{"formula": "FeGaSb2O8", "sg": "Pmmm, #47", "xc": "r2SCAN+U", "density [g/cm³]": 6.28}
{"formula": "HgZnS2", "sg": "R3m", "xc": "r2SCANh", "magnetic moment per atom [Bohr magnetons per atom]": 0.00}
{"formula": "Ti3In", "sg": "Pmmn, #59", "xc": "r2SCAN", "enthalpy of formation [eV/atom]": -0.19}
{"formula": "Na2CuNiF6", "sg": "P21/c, #14", "xc": "r2SCAN+U", "enthalpy of formation [eV/atom]": -2.47}
{"formula": "Mn2GeRuO6", "sg": "R3, #146", "case": "transition: Curie", "xc": "r2SCAN linear response, mean field", "mean-field Curie temperature from linear-response theory [K]": 540}
{"formula": "Cr2H3(NH2)3", "sg": "R3m, #160", "xc": "r2SCAN+rVV10", "enthalpy of formation [eV/atom]": -0.30}
{"formula": "Mg2AlB2", "sg": "R-3m, #166", "xc": "r2SCAN", "shear modulus [GPa]": 67, "tensile modulus [GPa]": 163}
{"formula": "BeHF", "sg": "P-1, #2", "case": "orbitals: Be F H", "xc": "r2SCAN+rVV10", "calculated ΔE (lowest direct gap − fundamental gap, free-standing 1L) [eV]": 0.00, "depth of the highest occupied state below the vacuum level in an isolated layer [eV]": 8.01, "vacuum level offset ΔE_vac between the two sides of an isolated layer [eV]": 0.00, "calculated Eg(monolayer) − Eg(bulk) [eV]": 0.02, "total magnetic moment per area of an isolated single layer [μB per nm²]": 0}
{"formula": "EuHfO3", "sg": "Pnma, #62", "xc": "PBE", "magnetic moment per atom [Bohr magnetons per atom]": 0.00}
{"formula": "Li2BeCO4", "sg": "I-4, #82", "xc": "r2SCAN", "density [g/cm³]": 2.75, "E_compound − E_competing phases [meV per atom]": 149, "energy of cohesion [eV/atom]": 5.36}
{"formula": "K2ZnI4 (potassium tetraiodozincate)", "sg": "P21, #4", "xc": "r2SCAN", "density [g/cm³]": 3.55, "E_compound − E_competing phases [meV per atom]": 13, "energy of cohesion [eV/atom]": 2.45}
{"formula": "FePO4 (iron phosphate)", "sg": "Cc, #9", "xc": "r2SCAN+U", "maximum magnetic moment on an individual atom [μB]": 3.86, "net magnetization [T]": 0.00, "E(lowest non-FM order) − E(FM) [meV per magnetic atom]": -15, "observed": "FePO4 (Pnma): ordered moment 4.15 μB (for Fe, at 2 K, by neutron diffraction, on a powder)"}
{"formula": "B33 ZrCu", "xc": "r2SCAN", "enthalpy of formation [eV/atom]": -0.13}
{"formula": "KNaZrF6", "sg": "P4/nmm, #129", "xc": "r2SCAN", "calculated band gap Eg [eV]": 7.56}
{"formula": "YbBrCl", "sg": "Pnma, #62", "xc": "r2SCAN", "ε∞ (r2SCAN)": 4.46}
{"formula": "BiAu3S3", "sg": "R3c, #161", "xc": "r2SCAN", "V/N [Å³/atom]": 23.3}